Experiment gives unstrained CuCrS2 (R3m) an ordered moment of 2.37 μB (for Cr, by neutron diffraction). rhombohedral copper chromium sulfide CuCrS2 (R3m) (+1% (0001) biaxial strain) was studied in PBEsol+U, where its largest spin moment on one atom equals 3.160 μB.
Within PBE, monoclinic tantalum molybdenum oxide TaMoO4 (P21/c) is found to have a largest spin moment on one atom of 2.362 μB.
Within r2SCAN, cubic cobalt chromium oxide CoCr2O4 (F-43m) (-0.75% (111) biaxial strain) is found to have a largest spin moment on one atom of 2.890 μB, an energy relative to the unstrained cell of 1.441 meV/atom and a mean in-plane stress, positive in tension of -2.712 GPa.
Within PBE+U, cubic TlFeSiO4 (P213) is found to have a largest spin moment on one atom of 4.270 μB.
GeFe4O7 (P3) was studied in PBE+U, where its largest spin moment on one atom equals 4.230 μB.
Within PBE+U, triclinic KCrGe3O8 (P-1) is found to have a largest spin moment on one atom of 2.930 μB.
Within PBE, tetragonal SrCoTeO2 (P4/mmm) is found to have a largest spin moment on one atom of 1.993 μB.
In experiments on unstrained MnGeO3 (R-3), the ordered moment is 4.6 μB (for Mn, 4.2 K, time-of-flight neutron powder diffraction). Within PBEsol, ilmenite-type MnGeO3 (R-3) (-1% uniaxial strain along [0001]) is found to have a largest spin moment on one atom of 4.279 μB, an energy relative to the unstrained cell of 0.690 meV/atom and a uniaxial stress, positive in tension of -1.910 GPa.
tetragonal Mn2AsCl (P4mm) ((001) plane strained biaxially by +2.4%, remaining dimensions unchanged) was studied in PBE, where its largest spin moment on one atom equals 4.172 μB.
monoclinic tantalum titanium vanadium oxide TaTiV2O8 (Cm) (-1% (001) biaxial strain) was studied in r2SCAN+D3(BJ), where its largest spin moment on one atom equals 1.129 μB.
Measurements on MnI2 (hexagonal, P-3m1) at ambient pressure find an ordered moment of 4.6 μB (for Mn, neutron diffraction). CdI2-type MnI2 (external pressure of 6 GPa) was studied in LDA (remark: not the ground state), where its largest spin moment on one atom equals 4.309 μB.
MoSn3S8 (R-3m) (-1.2% biaxial strain in the (11-20) plane) was studied in r2SCAN+rVV10, where its largest spin moment on one atom equals 1.569 μB.
Within r2SCAN, spinel CdCr2O4 (Fd-3m) (spins alternating (001) planes) is found to have a largest spin moment on one atom of 2.853 μB.
monoclinic ScMn4B3O10 (Cm) was studied in PBE+U, where its largest spin moment on one atom equals 4.640 μB.
monoclinic CrMnP2O8 (P21/m) was studied in PBE+U, where its largest spin moment on one atom equals 3.910 μB.
hexagonal Fe12As3P4 (P-6) was studied in PBE, where its largest spin moment on one atom equals 2.180 μB.
orthorhombic potassium cobalt oxide KCoO2 (Cmme) was studied in LDA+U, where its largest spin moment on one atom equals 2.866 μB.
ScBi2FeO6 (R3) (+1.2% biaxial strain in the (0001) plane) was studied in PBEsol, where its largest spin moment on one atom equals 3.938 μB, its energy relative to the unstrained cell equals 3.074 meV/atom and its mean in-plane stress, positive in tension equals 3.389 GPa.
When BaNi2As2O8 (R-3) is measured, the ordered moment is 2 μB (for Ni, 4.2 K, neutron diffraction). rhombohedral BaNi2As2O8 (R-3) was studied in PBEsol, where its largest spin moment on one atom equals 1.521 μB.
orthorhombic sodium zinc cobalt fluoride Na2ZnCoF7 (Ima2) was studied in r2SCAN, where its largest spin moment on one atom equals 3.230 μB.
Within PBE+U, orthorhombic potassium chromium fluoride KCr3F10 (Fdd2) is found to have a largest spin moment on one atom of 2.900 μB.
tetragonal Y2V2O3S3 (P-4m2) was studied in PBEsol (remark: doubtful), where its largest spin moment on one atom equals 1.192 μB.
As measured, LaMnAsO (ZrCuSiAs type, P4/nmm) at ambient pressure has an ordered moment of 3.34 μB (for Mn, neutron scattering). tetragonal LaMnAsO (P4/nmm) (external pressure of 4 GPa) was studied in PBEsol, where its largest spin moment on one atom equals 3.108 μB.
BaCaCr2O6 (P4/mmm) (-3% biaxial strain in the (001) plane, other dimensions held) was studied in PBEsol (remark: not the ground state; doubtful), where its largest spin moment on one atom equals 1.133 μB and its energy relative to the unstrained cell equals 23.17 meV/atom.
cubic double perovskite Ba2CdOsO6 was studied in HSEsol, where its largest spin moment on one atom equals 1.462 μB.
Within PBE, In2MnSnTe4 (I-42m) (-1.6% biaxial strain in the (001) plane) is found to have a largest spin moment on one atom of 3.954 μB.
scacchite (MnCl2) (R-3m) was studied in PBE+U (remark: not the ground state), where its largest spin moment on one atom equals 4.671 μB.
In experiments on unstrained CrVO4 (Cmcm), the ordered moment is 2.1 μB (powder, for Cr, 4.2 K, low-resolution neutron diffraction). Within PW91, orthorhombic CrVO4 (Cmcm) (ε_[001] = -1.5%, uniaxial) is found to have a largest spin moment on one atom of 2.902 μB.
When BaNi2P2O8 (R-3) is measured, the ordered moment is 2 μB (for Ni, 4.2 K, neutron diffraction). rhombohedral BaNi2P2O8 (R-3) was studied in PBEsol, where its largest spin moment on one atom equals 1.559 μB.
Within PBE, orthorhombic scandium niobium nickel boride Sc3Nb3Ni10B4 (Amm2) is found to have a largest spin moment on one atom of 0.000 μB.
ilmenite-type MnSnO3 (R-3) was studied in MS2, where its largest spin moment on one atom equals 4.522 μB.
CdNi4O7 (C2/c) was studied in r2SCAN, where its largest spin moment on one atom equals 1.750 μB.